| crystal | symmetry | case | expt. | method | remark | result |
|---|---|---|---|---|---|---|
| tetragonal LaYCu2Sb4 | #99 | (110) biaxial strain, ε = -1.2% | - | PBEsol | - | cell length a 4.282 Å; lattice parameter c 9.855 Å; density 7.739 g cm⁻³; average nearest-neighbor distance ⟨dNN⟩ 2.847 Å; minimum first-shell coordination distance d_min of Cu 2.626 Å; longest Cu bond length in the first coordination shell 2.628 Å |
| trigonal MgZn3O4 | #156 | +2% equibiaxial strain in (0001), other strain components zero | - | PBEsol | doubtful | mean high-frequency relative permittivity 4.610 |
| In2AlGaO6 | R3 | - | - | LDA | doubtful: it includes the strain energy of another functional's geometry | formation enthalpy -2.24 eV/atom |
| RuVO4 | Cmmm | +0.5% biaxial strain in the (001) plane | - | SevenNet-0 (machine-learned potential) | doubtful: it relaxed to a cell whose proportions differ from the given one's by over 8% | energy relative to the unstrained structure 0.322 meV atom⁻¹; average in-plane normal stress (+ tensile, − compressive) 0.996 GPa |
| monoclinic HfO2 | - | - | shear modulus = 109.2 GPa (powder, sonic resonance at room temperature), Young's modulus = 283.6 GPa (powder, sonic resonance at room temperature); HfO2 (phase not stated): Poisson's ratio = 0.2 | PBEsol | - | G_Hill 100.5 GPa; aggregate Young's modulus Y (VRH) 257.6 GPa; ΔE relative to Pca21 -20.35 meV atom⁻¹; Poisson's ratio (Hill) 0.281; polycrystalline longitudinal sound velocity 5.692 km/s |
| monoclinic MoCrO6 | #6 | - | - | PET-OMAD-S+D3(BJ) (machine-learned potential) | - | cell volume per atom 14.2 Å3/atom |
| monoclinic Co2PtNiSi4 | #6 | at 1.5 gigapascals | - | PBE | - | cell volume per atom 12.7 Å3/atom |
| hexagonal SbB3N4 | #187 | with the lattice vectors of AlB3N4 | - | LDA | - | density of states N(E) averaged over approximately EF ± 0.2 eV 0.210 states/eV per atom |